Formula  Symmetry  Theory  Result  measured
C16H12N2  P2_1/c  r²SCAN+rVV10  nearest neighbours (C–H) 1.08 Å; nearest neighbours (C–N) 1.16 Å; nearest neighbours (C–C) 1.38 Å  -
Sr4ScTi3O12  Im-3m  DFT-r2SCAN  bulk modulus 173 GPa  -
Ca3(BO3)2 (calcium orthoborate)  Pnnm  DFT-r2SCAN  elastic constant (C11) 191 GPa; elastic constant (C12) 69.1 GPa; elastic constant (C13) 78.4 GPa; elastic constant (C22) 167 GPa; elastic constant (C23) 49.2 GPa; elastic constant (C33) 173 GPa  -
Mg2Ru7O18  P-1  DFT-HSE06  computed least direct gap 1.01 eV  -
Ba3Pt4Sn4  Immm  DFT-r2SCAN  unscreened plasma energy of free electrons 3.22 eV; least unscreened plasma energy over polarisations 1.89 eV; lowest plasmon 11.26 eV; plasmonic quality −ε1/ε2 at 633 nm 0.55; sunlight absorbed by an opaque piece 45 %; daylight through a 10 nm film 44 %  -
ordered Rb0.8K0.2At  Immm  r²SCAN+rVV10  mean Bader charge (Rb) 0.81 e; mean Bader charge (K) 0.82 e; mean Bader charge (At) -0.81 e  -
bilayer Ruddlesden–Popper La327  Cmcm  r²SCAN+U  shear modulus 65.7 GPa; Young's modulus 173 GPa; Poisson ratio 0.32; density 7.06 g/cm³; hydrostatic bulk modulus 155 GPa; universal anisotropy index 0.12  bulk modulus = 143.6 GPa (bilayer Ruddlesden-Popper (2222), single crystal, high-pressure single-crystal XRD)
C5H7NO3  Fdd2  r²SCAN+rVV10  volume 9 Å³/atom  volume = 9.82 Å³/atom (294 K, diffraction)
Y2ScZnN  P4/mmm  DFT-r2SCAN  mean Bader charge (Y) 1.52 e; mean Bader charge (Sc) 1.36 e; mean Bader charge (Zn) -2.32 e; mean Bader charge (N) -2.08 e  -
Ti2Pt9Cu  P4/mmm  DFT-r2SCAN  unscreened plasma energy of free electrons 4.19 eV; least unscreened plasma energy over polarisations 3.79 eV; sunlight absorbed by an opaque piece 36 %; daylight through a 10 nm film 10 %; width of hyperbolic range 0.00 eV; mean interband ε2 from 800 to 2500 nm 42  -
RbHgF5  C2/m  DFT-r2SCAN  elastic constant (C11) 27.8 GPa; elastic constant (C12) 15.9 GPa; elastic constant (C13) 13.2 GPa; elastic constant (C22) 40.5 GPa; elastic constant (C23) 15.0 GPa; elastic constant (C33) 34.6 GPa  -
Ca2LaRhO6  P2_1/c  DFT-r2SCAN  elastic constant (C11) 196 GPa; elastic constant (C12) 115 GPa; elastic constant (C13) 83.2 GPa; elastic constant (C22) 213 GPa; elastic constant (C23) 63.8 GPa; elastic constant (C33) 193 GPa  -
YFePdSi2  I-4m2  DFT-r2SCAN  net magnetic moment 0.0 μB/atom  -
Rb2Pd3S4  Fddd  DFT-r2SCAN  r2SCAN gap without the coupling 1.47 eV  -
Sr2ZnSb2  Ibam  r²SCAN+rVV10  electron density of states mass 0.57 m_e; effective density of conduction states at 300 K 1.1e+19 per cm³; distance to the next conduction band 0.55 eV; hole mass 0.47 m_e; hole density of states mass 0.61 m_e; effective density of valence states at 300 K 1.2e+19 per cm³  -
ordered Ba0.5Sr0.25Ca0.25Te  P2/m  DFT-HSE06  computed least direct gap 2.24 eV; computed band gap with spin-orbit coupling 1.94 eV; computed least direct gap with spin-orbit coupling 1.96 eV  -
Y3Mo2N6  I4/mmm  DFT-r2SCAN  mean Bader basin volume (Y) 13.3 Å³; mean Bader basin volume (Mo) 11.3 Å³; mean Bader basin volume (N) 13.5 Å³  -
AuF (gold(I) fluoride)  Pnma  r²SCAN+rVV10  volume 15 Å³/atom  -
skutterudite rhodium triarsenide  -  DFT-r2SCAN  electrons per atom (filled shells, Rh 4d) 8.1; band centre from the Fermi level (filled shells, Rh 4d) -3.94 eV; electrons per atom (filled shells, As 4s) 1.7; band centre from the Fermi level (filled shells, As 4s) -11.94 eV; electrons per atom (filled shells, As 4p) 3.3; band centre from the Fermi level (filled shells, As 4p) -4.39 eV  -
InSn2Br5  I4/mcm  r²SCAN+rVV10  field gradient Vzz (In) 0.58 ×10²¹ V/m²; field gradient's asymmetry (In) 0.00; quadrupole coupling size (In) 10.9 MHz; highest NQR line (In) 1.82 MHz; field gradient Vzz (Sn) 11.1 ×10²¹ V/m²; field gradient's asymmetry (Sn) 0.71  -
RbGd2Ag3Te5  Cmcm  r²SCAN+rVV10  energy above hull 0.0 meV/atom; cohesive energy 3.88 eV/atom; density 6.76 g/cm³; formation energy with spin-orbit coupling -1.019 eV/atom  -
KNiIrF6  Imma  r²SCAN+U  volume 15 Å³/atom  -
Tb3Co11B4  P6/mmm  DFT-r2SCAN  nearest neighbours (Co–B) 2.04 Å; nearest neighbours (Co–Co) 2.42 Å; nearest neighbours (Tb–Co) 2.88 Å  -
Ca2WO5  P2_1/c  DFT-r2SCAN  mean Bader basin volume (Ca) 11.8 Å³; mean Bader basin volume (W) 8.6 Å³; mean Bader basin volume (O) 14.1 Å³  -